{"compound": "Ag4CuInSn2", "space_group": "Pm", "method": "TPSS", "remark": "doubtful: it includes the strain energy of another functional's geometry", "E_form [eV/atom]": 0.02}
{"compound": "α-C2SiTi3", "method": "PBE", "E_form [eV/atom]": -0.88}
{"compound": "MgCuF4", "space_group": "Cmmm", "method": "PBE", "E_form [eV/atom]": -2.49}
{"compound": "CGeSZn", "space_group": "No. 25", "method": "PET-MAD-S 1.6 (machine-learned potential)", "E_form [eV/atom]": 0.02}
{"compound": "Ni2GeSi", "space_group": "P21/c", "method": "PBE", "E_form [eV/atom]": -0.40}
{"compound": "Al2AsBi2In", "space_group": "No. 8", "method": "PET-OMAD-S (machine-learned potential)", "E_form [eV/atom]": -0.02}
{"compound": "ZrTiCl6", "space_group": "P-31m", "method": "rev-vdW-DF2", "E_form [eV/atom]": -1.88}
{"compound": "As2P2PbSi2Sn", "space_group": "No. 8", "method": "PET-MAD-S 1.6 (machine-learned potential)", "remark": "doubtful: it relaxed to a cell whose proportions differ from the given one's by over 8%", "E_form [eV/atom]": 0.06}
{"compound": "Cd3Se2SnTe2", "space_group": "No. 47", "method": "r2SCAN", "E_form [eV/atom]": -0.45}
{"compound": "BaO6PbTi2", "space_group": "No. 38", "method": "SevenNet-0 (machine-learned potential)", "E_form [eV/atom]": -2.74}
{"compound": "Au5CoSn6", "space_group": "No. 164", "method": "vdW-DF", "E_form [eV/atom]": 0.01}
{"compound": "NbO6Sr2Zr", "space_group": "No. 123", "method": "SevenNet-l3i5 (machine-learned potential)", "E_form [eV/atom]": -2.95}
{"compound": "CoNiSn4", "space_group": "No. 123", "method": "RPBE", "E_form [eV/atom]": 0.05}
{"compound": "AlGa3InP5", "space_group": "No. 160", "method": "r2SCAN", "E_form [eV/atom]": -0.52}
{"compound": "CrMn3NaO8", "space_group": "No. 2", "method": "PBEsol", "E_form [eV/atom]": -1.85}
{"compound": "Au2CoRh", "space_group": "No. 12", "method": "SevenNet-l3i5 (machine-learned potential)", "E_form [eV/atom]": 0.24}
{"compound": "MoNTa", "space_group": "No. 129", "method": "r2SCAN+rVV10", "E_form [eV/atom]": -0.94}
{"compound": "GePd2Si", "space_group": "No. 26", "method": "PBE", "E_form [eV/atom]": -0.47}
{"compound": "HfO6Pb2Sr", "space_group": "No. 225", "method": "PBE", "remark": "doubtful: it includes the strain energy of another functional's geometry", "E_form [eV/atom]": -1.62}
{"compound": "Co25Y4Zr", "space_group": "No. 65", "method": "PBE", "E_form [eV/atom]": -0.11}
{"compound": "AgC6", "space_group": "P6/mmm", "method": "r2SCAN+rVV10", "E_form [eV/atom]": 0.28}
{"compound": "vacancy-ordered double perovskite dipotassium hexabromoplatinate", "measured": "formation enthalpy = -1021.3 kJ/mol, or -1.1761 eV/atom (298 K)", "method": "r2SCAN+rVV10", "remark": "doubtful: it includes the strain energy of another functional's geometry", "E_form [eV/atom]": -1.33}
{"compound": "PtNi5", "space_group": "C2/m", "method": "PBEsol", "remark": "doubtful: it includes the strain energy of another functional's geometry", "E_form [eV/atom]": -0.01}
{"compound": "S2Se2TaV", "system": "two-dimensional structure", "method": "PET-OMat-S (machine-learned potential)", "E_form [eV/atom]": -0.86}
{"compound": "CsNiO9P3", "space_group": "No. 188", "method": "PBE+U", "E_form [eV/atom]": -2.50}
{"compound": "NaLaHf2Se6", "space_group": "Amm2", "method": "PBE", "E_form [eV/atom]": -1.30}
{"compound": "Ga4N2PSb", "space_group": "No. 121", "method": "PBEsol", "E_form [eV/atom]": -0.04}
{"compound": "B2 RuZr", "measured": "formation enthalpy = -137 kJ/mol (calorimetry)", "method": "PBE", "E_form [eV/atom]": -0.64}
{"compound": "MgO6Sn2Zn", "space_group": "No. 26", "method": "SevenNet-l3i5+D3(BJ) (machine-learned potential)", "E_form [eV/atom]": -1.86}
{"compound": "HfO6Sn2Zr", "space_group": "No. 160", "method": "PBEsol", "E_form [eV/atom]": -2.54}
{"compound": "CdO2Pb", "space_group": "No. 99", "method": "r2SCAN+rVV10", "remark": "doubtful: it includes the strain energy of another functional's geometry", "E_form [eV/atom]": -1.12}
{"compound": "BSbO4", "space_group": "I41/amd", "method": "PBEsol", "E_form [eV/atom]": -1.72}